Simulation summary

[LDA] GaCr3 (Pm-3n): E_f = -0.09 eV per atom [experimental value: formation enthalpy = -0.122 eV per atom (give or take 0.019, by high-temperature direct synthesis calorimetry)]
[r2SCAN] MoTiN (P3m1): E_f = -0.94 eV per atom
[PBEsol] Ti2PtRh (P4/mmm): E_f = -0.78 eV per atom
[PBEsol] MoBeO4 (I-4): E_f = -2.27 eV per atom